Calculated properties

According to PBEsol, B2 argentous fluoride (+2% biaxial strain in the (001) plane, other dimensions held) has a frequency of the lowest Γ-point optical mode (negative values denote imaginary frequencies) of 122.1 cm-1.
According to GLLB-SC, PbSnO2 (lead tin oxide) [No. 99] has a directionally averaged hole effective mass (harmonic mean) of 2.172 mₑ.
At the LDA level, AlB7N8 [No. 8] (at 4 GPa) shows a theoretical lowest direct bandgap of 1.964 eV.
At the r2SCAN level, fluorite-type cobalt disilicide shows a near-Fermi-level density of states (DOS, window half-width ≈ 0.2 eV) of 0.321 states/eV per atom and a ⟨v_F⟩ of 7.910 10⁵ m/s.
According to PET-MAD-S 1.6+D3(BJ) (machine-learned potential), Li4AgF5 (lithium silver fluoride) [No. 12] (+1.5% biaxial strain in the (001) plane, other dimensions held) has an elastic strain energy of 1.972 meV/atom and a mean in-plane normal stress in the tension-positive convention of 2.135 GPa.
At the PBEsol level, Mg3CuO4 [Pm-3m] (on the lattice of Mg3CdO4) shows a net magnetization of 0.00 μB/atom.
According to PBE, β-NbNO (remark: doubtful) has a directionally averaged hole effective mass (harmonic mean) of 1.237 mₑ.
At the PBEsol level, C2Si3 [No. 12] shows a volumetric mass density of 3.080 g cm⁻³, a mean distance to the closest neighbouring atom of 1.887 Å, a lattice parameter a of 5.423 Å, a lattice parameter b of 3.130 Å, a lattice parameter c of 13.87 Å and an interaxial angle β in the conventional cell of 97.36 deg.
At the PET-MAD-S 1.6 (machine-learned potential) level, Ga3As2Sb [No. 156] (remark: without LO-TO splitting) shows a top zone-centre optical mode of 260 cm-1.
At the PBEsol+D3(BJ) level, CdC2Se2 [Pc] (remark: doubtful: it includes the strain energy of another functional's geometry) shows a formation energy of 0.88 eV/atom.
At the r2SCAN level, MnFe2Pt [Pmm2] (+3% biaxial strain in the (100) plane, other dimensions held) shows a net magnetization of 2.55 μB/atom.
At the PBEsol level, Fe2Ni intermetallic [No. 12] (+0.5% biaxial strain in the (001) plane) shows a near-Fermi-level density of states (DOS, window half-width ≈ 0.2 eV) of 0.954 states/eV per atom, a spin polarization near E_F of -11.73 %, a maximum site-projected spin moment of 2.472 μ_B, an elastic strain energy of 0.353 meV/atom and a mean in-plane normal stress in the tension-positive convention of 0.992 GPa.
According to LDA, ordered Al0.5In0.5BSb2 [No. 16] has a near-Fermi-level density of states (DOS, window half-width ≈ 0.2 eV) of 0.388 states/eV per atom.
According to LDA, Al3P2As [No. 44] (remark: doubtful) has an average electron effective mass of 0.32 mₑ.
At the rVV10 level, TaWSSe3 [P3m1] (-3.6% biaxial strain in the (11-20) plane, other dimensions held) shows a mean distance to the closest neighbouring atom of 2.525 Å, a shortest Ta–X distance (X in the first shell) of 2.576 Å and a longest center-to-vertex distance in the Ta coordination polyhedron of 2.601 Å.
At the PBE+D3(BJ) level, ordered Hf0.5Zr0.5SSe [No. 156] (-1.2% biaxial strain in the (0001) plane) shows an elastic strain energy of 3.626 meV/atom and a mean in-plane normal stress in the tension-positive convention of -1.993 GPa.
At the PBE level, V2CN [P4/mmm] (-1.6% biaxial strain in the (110) plane) shows a lattice strain Δd/d_0 of the (110) planes of 0.735 %.
At the MACE-MPA-0 (machine-learned potential) level, RbScSiO4 [No. 173] (remark: without LO-TO splitting) shows a top zone-centre optical mode of 1010 cm-1.
At the PBEsol level, Pt4Na7Sb (platinum sodium antimonide) [No. 146] (remark: doubtful) shows a lattice parameter a of 9.446 Å and a lattice parameter c of 11.96 Å.
At the rev-vdW-DF2 level, GeSi2N4 [No. 74] (+2.25% shear strain between [010] and [001]) shows a theoretical lowest direct bandgap of 1.894 eV.
At the MACE-MPA-0 (machine-learned potential) level, famatinite (Cu3SbS4) shows a mean atomic volume of 19.9 Å³/atom. In the lab, it shows a volume of 19.55 Å³/atom (diffraction).
According to PBE+D3(BJ), NbReS2Se2 [P-6m2] has a near-Fermi-level density of states (DOS, window half-width ≈ 0.2 eV) of 0.741 states/eV per atom.
According to LDA, ordered AlTe0.5Se0.5 [No. 160] has a mean atomic volume of 26.9 Å³/atom.
According to GW (G₀W₀@PBE), Föppl-structure dilithium peroxide (-0.5% uniaxial strain along [11-20]) has a theoretical band gap E_g of 5.31 eV. When unstrained LiO (P63/mmc) is measured, the optical gap is 3.0 eV (powder, 295 K, UV/Vis diffuse reflectance).
At the PBE level, Na2Sn2O3 (sodium tin oxide) [No. 166] shows an elastic Debye temperature θ_D of 287.1 K.
At the r2SCAN level, copper gallium ditelluride [No. 141] shows a near-Fermi-level density of states (DOS, window half-width ≈ 0.2 eV) of 0.516 states/eV per atom and a ΔE relative to I-42d of 256.5 meV/atom.
At the PBE level, TaGe (tantalum germanide) [No. 194] shows a near-Fermi-level density of states (DOS, window half-width ≈ 0.2 eV) of 0.837 states/eV per atom and a ⟨v_F⟩ of 3.915 10⁵ m/s.
According to r2SCAN, Sn3PbGe4Si4 [No. 8] (+0.5% uniaxial strain along [010]) has a mean atomic volume of 26.0 Å³/atom.
According to PBE, NiCuIn4 intermetallic [No. 97] (remark: without LO-TO splitting) has a top zone-centre optical mode of 204 cm-1.
According to PBEsol, strontium metaniobate [No. 123] (+2.25% biaxial strain in the (001) plane, other dimensions held) (remark: doubtful) has an average electron effective mass of 0.40 mₑ.
At the r2SCAN+rVV10 level, monoclinic hafnium(IV) oxide (+2.4% biaxial strain in the (001) plane) shows an average electron effective mass of 1.45 mₑ.
At the PBEsol level, α-disodium molybdate (remark: without LO-TO splitting) shows a top zone-centre optical mode of 896 cm-1. In the lab, it shows a highest zone-centre phonon of 888 cm⁻¹ (cubic spinel, powder, 300 K, Raman spectroscopy).